[LAK] Cl2 K5 P1 S4 in Amm2: volume per atom = 30.2 Å^3/atom
[PBE] CV2 in P-3m1: volume per atom = 10.9 Å^3/atom; vs experimental value: CV2 (Pbcn): volume 10.99 Å³/atom (diffraction)
[PBE+U] Al1 Li1 Ni2 O4 in P4/nmm: volume per atom = 11.1 Å^3/atom
[SevenNet-l3i5 (machine-learned potential)] CsCl-type cesium bromide: volume per atom = 42.4 Å^3/atom
[r2SCAN+rVV10] Pb4 S1 Se3 in Pmm2: volume per atom = 28.2 Å^3/atom
[PET-OMat-S (machine-learned potential)] ilmenite-type calcium tin oxide: volume per atom = 13.9 Å^3/atom; vs experimental value: volume 13.29 Å³/atom (diffraction)
[r2SCAN] O3 Sn1 Ti1 in Amm2: volume per atom = 12.7 Å^3/atom
[PBEsol] WMoO6 in Imma: volume per atom = 13.9 Å^3/atom
[PET-MAD-S 1.6 (machine-learned potential)] Al2 Ga1 In1 O6 in Cm, under biaxial strain of +1% in the (001) plane: volume per atom = 10.4 Å^3/atom
[PBEsol] zinc-blende boron antimonide: volume per atom = 17.7 Å^3/atom
[r2SCAN] Cr1 Mo1 O8 Pb2 in I-4m2 (remark: doubtful): volume per atom = 16.4 Å^3/atom
[MACE-MPA-0 (machine-learned potential)] WAl3N4 in P-6m2: volume per atom = 9.1 Å^3/atom
[PET-OMAD-S (machine-learned potential)] Cd1 Te2 Zn1 in R3m: volume per atom = 31.1 Å^3/atom
[PET-OMat-S (machine-learned potential)] Fe5 Ni1 in C2/m, uniaxial strain ∥ [010]: +1.2%: volume per atom = 11.6 Å^3/atom
[rigid-ion Morse (force field)] Mg2 O8 Ti3 in P6_3mc: volume per atom = 11.2 Å^3/atom
[PBE] ScYSi2O7 in C2: volume per atom = 12.5 Å^3/atom